HSE06 run on wurtzite GaN, complex of Ga-site In and a native Ga interstitial (In_Ga–Gaᵢ) finished: total spin moment for q = +3 = 0 μ_B, total spin moment for q = +1 = 0 μ_B
r2SCAN with HSE06 band edges run on Ge₃N₄ (space group P31c), N-site P (PN), on the 6c site with fractional coordinates (0.0, 0.68, 0.04) (remark: further charges may be stable) finished: full width at half maximum of the emission band at 300 K for electron capture at charge +2 = 0.82 eV
r2SCAN with HSE06 band edges run on Cu2Al2TeSe3 (space group C2), interstitial H, in the growth that favours it most finished: formation energy (charge +1, Fermi level at VBM) = 1.09 eV, formation energy (charge 0, Fermi level at VBM) = 1.82 eV, formation energy (charge -1, Fermi level at VBM) = 2.69 eV
PBE0 run on CaF₂ (space group Fm3̄m), complex of Ca-site La and Ca-site Y (LaCa–YCa) finished: pairing energy (positive = bound) for (La_Ca-Y_Ca)•• formed from La_Ca• + Y_Ca• = -0.53 eV, pairing energy (positive = bound) for (La_Ca-Y_Ca)• formed from La_Ca× + Y_Ca• = 0.14 eV
HSE06 run on NaCa2Si3O8(OH) (space group P-1), N on O's site, site 2i at 0.23 0.59 0.6 finished: acceptor level (0/1-) above E_v = 2.80 eV, acceptor level (0/1-) below E_c = 3.96 eV
r²SCAN run on Hf3P2 (space group Pnma) finished: volume per atom = 17.9 Å³ per atom; vs expt.: volume = 17.84 Å³/atom (293 K, diffraction)
r2SCAN+rVV10 run on C₆H₆Cl₂FeN₂S₂(201) surface (space group C2/c), terminated by H over H, C, C (out of CCl), Cl (out of CCl), H, S, N and FeC₂ finished: local moment on the iron atoms nearest the surface = 3.44 μ_B
r²SCAN run on Al₄Sc₂Sr₆O₁₅(100) surface (space group C2), terminated by O over O and SrScO, from the bulk band edges finished: EA = 1.49 eV
r2SCAN+rVV10 with HSE06 band edges run on Sn₂As₂Te₅ (space group P3̄m1), vacant Te site (VTe), Wyckoff position 2d (1/3, 2/3, 0.42), most favorable growth conditions for the defect (remark: further charges may be stable) finished: midgap formation energy = 1.18 eV
r²SCAN run on Al₅Fe₆Nb(100) surface (space group Immm), terminated by Al5Fe6Nb over Al5Fe6Nb finished: surface energy per unit area = 1.99 J/m2
r2SCAN with HSE06 band edges run on Ba₃P₆O₆N₈ (space group P3̄), vacant N site (VN), Wyckoff 6g, x = 0.02, y = 0.33, z = 0.4, equilibrium with the decomposition phases (remark: further charges may be stable) finished: midgap formation energy = 2.38 eV
r²SCAN run on Mo₂ScKO₈(0001) surface (space group P3̄m1), terminated by half a plane of KO₂ over Mo, from the bulk band edges finished: EA = 2.90 eV